Simulation summary

HSE06+D3(BJ) gives triclinic Bi2Cl2I3Br [P1, triclinic] a volume per atom of 36.7 Å3/atom. r2SCAN meta-GGA gives tetragonal Ni4PdPt3 [I4/mmm, tetragonal] a volume per atom of 13.1 Å3/atom. DFT (PBEsol) predicts that Ga2Al3PAs4 [R3m] has a reciprocal of the direction-averaged inverse hole effective mass of 0.183 m_0. r2SCAN meta-GGA predicts that CsCl-type CoGa (external pressure of 3 GPa) has a length of lattice vector a of 2.830 Å, a density ρ of 9.424 g/cm3, an average nearest-neighbor distance ⟨dNN⟩ of 2.451 Å, a smallest first-neighbour distance of cobalt of 2.451 Å, a largest Co–ligand distance in the first coordination shell of 2.451 Å and a volumetric strain of -1.434 %. As measured, CoGa (B2, Pm-3m) at ambient pressure has a = 2.86 Å. DFT (PBEsol) gives rhombohedral Sr2AsCl [R-3m, rhombohedral] (remark: doubtful) a mean clamped-ion dielectric constant of 5.987 and an orientationally averaged refractive index in the long-wavelength limit of 2.447. DFT (PBEsol) gives rhombohedral Mo2Co3Cu [R-3m, rhombohedral] a speed of sound (shear waves, polycrystal) of 3.484 km/s and a Debye temperature from elastic constants of 508.0 K. PET-MAD-S 1.6 (machine-learned potential) gives trigonal TiTaMoRu3 [P3m1, trigonal] (remark: without LO-TO splitting) a maximum zone-center phonon frequency (no LO-TO splitting) of 224 cm-1. HSE03 gives cubic Gd3GaC [Pm-3m, cubic] a DOS within ~0.2 eV of EF of 0.371 states/eV per atom, a spin polarization around the Fermi energy of -34.01 % and a maximum local spin moment of 7.026 μB. AM05 gives monoclinic Sn2Ge3S2Te3 [Cm, monoclinic] (uniaxially strained by -1% along [100]) a calculated Eg of 0.47 eV. r2SCAN meta-GGA predicts that orthorhombic Cu2SnTe3 [Imm2, orthorhombic] ((010) in-plane biaxial strain of +1%) has a volume per atom of 29.1 Å3/atom. LAK gives KTaO3 [Pm-3m] (-0.75% biaxial strain in the (110) plane) a calculated lowest direct band-gap energy E_dir of 3.497 eV. In the lab, unstrained KTaO3 (Pm-3m) shows a smallest direct gap of 4.35 eV (single crystal, spectroscopic ellipsometry). DFT (PBEsol) gives tetragonal AlB2P2As [I-4m2, tetragonal] a volume per atom of 15.0 Å3/atom.